First-principles data

formula; symmetry; system; theory; mean atomic volume [Å3/atom]; experiment
α-CsPbI3; Pm-3m; -; SevenNet-l3i5 (machine-learned potential); 52; CsPbI3 (Pnma): volume 44.51 Å³/atom (295 K, diffraction)
CdB2CSn; Ima2; at 9 GPa; MACE-MPA-0 (machine-learned potential); 15; -